We ran r²SCAN on zircon-type cerium(IV) silicate and found that its formation energy per atom is -3.35 eV per atom. Measurements on CeSiO4 (I41/amd) find a formation enthalpy of -1972 kJ/mol (powder, 298 K, oxide melt solution calorimetry). We ran r²SCAN on MgWO2(O2)2 (C2) and found that its formation energy per atom is -1.61 eV per atom.